DFT results

PBE0 gives NaCl-type cadmium sulfide a calculated electronic band gap of 1.5 eV. In the lab, CdS (P63mc) shows a band gap of 2.4 eV (bulk). HSE06 hybrid DFT predicts that Hf1 Ni1 Pt1 Zn1 (F-43m) (-1% biaxial strain in the (111) plane) has a calculated electronic band gap of 0.0 eV. r2SCAN meta-GGA gives B1 P1 Si2 (I-42d) a calculated electronic band gap of 0.6 eV. HSEsol gives Ge1 Si2 Ti2 (Immm) a calculated electronic band gap of 0.0 eV. r2SCAN+D3(BJ) predicts that Cl2 Ge1 Y2 (C2/m) has a calculated electronic band gap of 0.3 eV. HSE06 hybrid DFT predicts that vanadium ditelluride (P-6m2) (-1% biaxial strain in the (0001) plane) has a calculated electronic band gap of 0.7 eV. rev-vdW-DF2 gives AgCu2PTe4 (I-42m) a calculated electronic band gap of 0.0 eV. HSE06 hybrid DFT predicts that Ca2Ga3Ge (Cm) has a calculated electronic band gap of 0.0 eV. HSE06 hybrid DFT gives ordered MgSe0.4Te0.6 (I-4m2) (+0.8% uniaxial strain along [001]) a calculated electronic band gap of 3.0 eV. HSE06 hybrid DFT predicts that Mg4 O8 Sn1 Zr1 (P2/m) has a calculated electronic band gap of 5.3 eV. B1WC predicts that RbNaCdTe2 (I-4m2) has a calculated electronic band gap of 1.9 eV. DFT (PBEsol) predicts that Cu1 Sb1 Se1 (Pmn21) has a calculated electronic band gap of 0.0 eV. HSE06 hybrid DFT predicts that C2 Ge1 Zr1 (P3m1) has a calculated electronic band gap of 2.0 eV. HSEsol predicts that Co3 Cu1 W2 (R-3m) has a calculated electronic band gap of 0.0 eV. HISS gives MgZnSn2O6 (R3) a calculated electronic band gap of 5.2 eV. HISS gives ordered In0.75Al0.25P0.75As0.25 (Cm) (on the lattice of In3AlP3Sb) a calculated electronic band gap of 1.7 eV. HSE06 hybrid DFT gives Ag1 Sr2 Zn1 (Amm2) a calculated electronic band gap of 0.0 eV. r2SCAN meta-GGA gives zinc gallate (Imma) a calculated electronic band gap of 2.1 eV. HSEsol predicts that Al1 As2 Ga1 In1 P1 (Cm) has a calculated electronic band gap of 1.7 eV. r2SCAN meta-GGA predicts that GaB3Sb4 (Pmm2) (remark: doubtful: the gap is so narrow that the bands may be crossed or inverted) has a calculated electronic band gap of 0.1 eV. HSE06 hybrid DFT predicts that Cd2 Hg2 Mg1 S6 Zn1 (Cm) has a calculated electronic band gap of 1.9 eV. r2SCAN meta-GGA gives Ag2 Mo2 Rh1 Ru3 (Amm2) a calculated electronic band gap of 0.0 eV. MS0 gives Au2 La1 Si2 (I4/mmm) a calculated electronic band gap of 0.0 eV. r2SCAN meta-GGA gives B2 Hf1 Ni2 (I4/mmm) a calculated electronic band gap of 0.0 eV. HSE06 hybrid DFT gives Ag1 Ti1 (Pm-3m) a calculated electronic band gap of 0.0 eV. HSE06 hybrid DFT gives Cd1 Ga1 Ir1 Rh1 (F-43m) a calculated electronic band gap of 0.0 eV. rev-vdW-DF2 predicts that Mn1 Sn1 Sr1 (P4/nmm) has a calculated electronic band gap of 0.0 eV. SCAN predicts that LaCuO3 (R-3c) (-0.5% biaxial strain in the (10-10) plane) has a calculated electronic band gap of 0.0 eV. GW (G0W0 from PBEsol) gives Ge1 Hf2 O8 Ti1 (C222) (on the lattice of Hf2SnGeO8) a calculated electronic band gap of 4.7 eV. DD-RSH-CAM predicts that Ge1 Mg1 O8 Sb2 (C2/m) has a calculated electronic band gap of 4.3 eV. DFT (PBEsol) gives ordered Ga0.25In0.75As (P-3m1) (+1.5% shear strain between [1-100] and [0001]) a calculated electronic band gap of 0.0 eV. In the lab, unstrained Ga0.25In0.75As (alloy, F-43m) shows a band gap of 0.57 eV (12 K, band-to-band photoluminescence peak). HISS+SOC gives SrMg3O4 (Pm-3m) a calculated electronic band gap of 4.8 eV.